Computed values

SCAN predicts that NbLi2F6 in P312, #149 (remark: doubtful: it includes the strain energy of another functional's geometry) has a formation energy of -3.2 eV atom⁻¹. HSE06 predicts that iron trigallide in P42/mnm, #136 (uniaxial ε_[100] = +1.5%, ε_⊥ = 0) has a theoretical E_g (direct) of 1.537 eV, a strain energy per atom of 2.199 meV per atom and a stress along the uniaxial loading direction (positive for tension) of 3.316 GPa. rev-vdW-DF2 predicts that TaSnS4 in P-6m2 (remark: without LO-TO splitting) has a maximum zone-center phonon frequency (no LO-TO splitting) of 381 1/cm. PBEsol gives NiPtCo3Fe5 in P4mm, #99 (uniaxial ε_[110] = -1.5%, ε_⊥ = 0) a mean nearest-neighbour (NN) spacing of 2.420 Å, a minimum first-shell coordination distance d_min of Pt of 2.638 Å and a longest Pt–X distance (X = first-shell neighbor) of 2.667 Å. MS1 predicts that Mn3Nb2Ti in P4/mmm, #123 has a theoretical E_gap of 0.0 eV. r2SCAN predicts that Tl2CuCl2Br2 in I4/mmm (+2% biaxial strain in the (110) plane, other dimensions held) has an electronic density of states near the Fermi level (within about 0.2 eV) of 0.505 states/eV per atom, a strain energy per atom of 3.531 meV per atom and an average in-plane stress (σ_xx + σ_yy)/2 (tensile > 0) of 1.024 GPa. r2SCAN predicts that Zn2Be2STe3 in Pmm2, #25 (at 1 GPa) has a strong-absorption onset (α = 10 μm⁻¹) of 3.317 eV, a reflectance at 589 nm of 23.74 %, a 589 nm refractive index of 2.900, an absorption index k at 589 nm of 0.009, a 193 nm refractive index of 2.100 and an absorption index k at 193 nm of 2.640. HSE06 predicts that SnCd2GeP2Sb2 in C2, #5 has a theoretical E_g (direct) of 0.399 eV. SevenNet-0 (machine-learned potential) predicts that ScPtPd2 in P4/mmm has a frequency of the lowest Γ-point optical mode (negative values denote imaginary frequencies) of 77.26 1/cm. r2SCAN gives Bi2MgO6 in P-31m, #162 an elastic constant C44 of 52.20 GPa, a Poisson's ratio (Voigt–Reuss–Hill average) of 0.297, a longitudinal sound speed in the polycrystalline material of 4.821 km/s, a polycrystalline shear wave velocity of 2.591 km/s and a θ_D from the mean sound velocity of 367.5 K. r2SCAN predicts that NiSr3O4 in R-3c, #167 (lattice fixed to that of Ba3NiO4) has a mean nearest-neighbour (NN) spacing of 2.283 Å and a mean distance between the strontium site and the 7 closest atoms of 2.797 Å. TASK gives SnZnSSe in P3m1 (+3% biaxial strain in the (0001) plane, other dimensions held) (remark: doubtful) an electron effective mass of 0.22 m₀. PBEsol gives CuMn5Pt6 in C2/m, #12 (remark: not the ground state) an average volume per atom of 14 Å³/atom. HSE06 gives Ni5CoSi6 in Pmm2, #25 a theoretical E_gap of 0.0 eV. Experiment gives unstrained Al3Cu2 (τ3, P-3m1) a = 4.106, c = 5.094 Å. r2SCAN predicts that Al3Cu2 in P-3m1, #164 (-0.8% biaxial strain parallel to (10-10)) has a lattice parameter c of 4.950 Å, a mass per unit volume of 4.808 g/cm³, a mean nearest-neighbour (NN) spacing of 2.440 Å, a minimum first-shell coordination distance d_min of Cu of 2.427 Å, a longest Cu–X distance (X = first-shell neighbor) of 2.881 Å and a lattice strain perpendicular to the (10-10) planes of 0.591 %. r2SCAN predicts that HoNaO2 in R-3m, #166 has a net magnetic moment μ of 1.0 Bohr magnetons per atom. HSE06 predicts that Pb7SnSe8 in Fm-3m (-0.5% biaxial strain in the (001) plane) has a theoretical E_g (direct) of 0.313 eV, a strain energy per atom of 0.659 meV per atom and an average in-plane stress (σ_xx + σ_yy)/2 (tensile > 0) of -0.713 GPa. Experiment gives unstrained Sb2Te (P-3m1) a = 4.272, c = 17.633 Å. r2SCAN+D3(BJ) predicts that hexagonal Sb2Te in P-3m1, #164 (uniaxial [11-20] strain of +3%) has a cell parameter a of 4.308 Å, a lattice parameter c of 17.54 Å, a mass per unit volume of 6.433 g/cm³, a mean nearest-neighbour (NN) spacing of 2.972 Å, a minimum first-shell coordination distance d_min of Te of 2.993 Å and a longest Te–X distance (X = first-shell neighbor) of 3.178 Å. PBEsol predicts that AgCuCl6 in R-3 has an electronic density of states near the Fermi level (within about 0.2 eV) of 0.783 states/eV per atom. PBEsol predicts that CuAu7 in I4/mmm, #139 has a mass per unit volume of 18.28 g/cm³, a mean nearest-neighbour (NN) spacing of 2.812 Å, a cell parameter a of 4.030 Å, a lattice parameter c of 16.13 Å and a mean distance between the gold site and the 12 closest atoms of 2.856 Å. PET-OMat-S+D3(BJ) (machine-learned potential) predicts that Zn6HgS7 in R3m, #160 has a formation energy of -0.8 eV atom⁻¹. r2SCAN predicts that Ba5As2OSe in P4/mmm, #123 has an average volume per atom of 35 Å³/atom. PBEsol+D3(BJ) gives Ca2InSbO6 in R3 an electron effective mass of 0.43 m₀. PBEsol gives AlNaSe2 in I-42d, #122 a frequency of the lowest Γ-point optical mode (negative values denote imaginary frequencies) of 55.00 1/cm, an average high-frequency dielectric constant of 4.869, a static refractive index n(0) averaged over directions of 2.207 and a n_e − n_o of -0.005.